* lithium tantalate (Cmmm): EV93 direction-averaged hole mass mh (harmonic mean) 2.150 m₀
* LuAuAg (I4mm): HSE06 Debye temperature (elastic) 220.6 K
* CoCu8 (I4/mmm): SevenNet-0 (machine-learned potential) elastic stiffness c44 48.42 GPa, Hill-averaged Poisson ratio 0.380, polycrystalline longitudinal elastic wave velocity vl 4.614 km s⁻¹, transverse wave speed cT in a polycrystalline solid 2.027 km s⁻¹, Debye temperature (elastic) 299.9 K
* LaCsSeTe (R3m): AM05 (remark: without LO-TO splitting) ω_max(Γ) 156 cm^-1
* Mg4ZnCdSe6 (C2): MACE-MPA-0 (machine-learned potential) lowest zone-centre optic mode frequency (negative when imaginary) 38.15 cm^-1
* CaFe2O4-type calcium gallate: PBEsol (remark: doubtful) direction-averaged hole mass mh (harmonic mean) 3.091 m₀
* C40 titanium disilicide: HSEsol electronic density of states near the Fermi level (within about 0.2 eV) 0.302 states/eV per atom
* ZrTaTi2V2Ru2 (P-4m2): LDA (remark: doubtful: it includes the strain energy of another functional's geometry) formation enthalpy -0.23 eV/atom
* Sn4C5 (C2/m): HSE06 electronic density of states near the Fermi level (within about 0.2 eV) 0.485 states/eV per atom
* NiCu4 (P42/m): MS1 electronic density of states near the Fermi level (within about 0.4 eV) 0.514 states/eV per atom
* C32H16O6 (P21/c), pressurized to 1 GPa: HSE06+D3(BJ) (remark: without LO-TO splitting) ω_max(Γ) 3257 cm^-1
* Lu4ScTl5 (P4/mmm): TPSS electronic density of states near the Fermi level (within about 0.2 eV) 0.859 states/eV per atom
* Na2AlF6 (P-3m1), at 15 GPa: PET-MAD-S 1.6 (machine-learned potential) mean atomic volume 9.3 Å³ per atom
* CsCl-type VRu, under uniaxial strain of +2.4% in the [111] direction, other dimensions fixed: PBEsol electronic density of states near the Fermi level (within about 0.2 eV) 1.732 states/eV per atom, mean carrier speed at the Fermi energy 2.881 10⁵ m/s, ΔE vs. the undeformed cell 8.852 meV/atom, uniaxial normal stress (compression negative) 9.181 GPa
* Y2NiPdSn (Imm2): r2SCAN+rVV10 (remark: doubtful: it includes the strain energy of another functional's geometry) formation enthalpy -0.80 eV/atom
* germanium disulfide (P42/nmc), pressurized to 4 GPa: PBEsol+D3(BJ) mean atomic volume 19.1 Å³ per atom; vs experiment: GeS2 (I-42d) at ambient pressure: volume 22.88 Å³/atom (diffraction)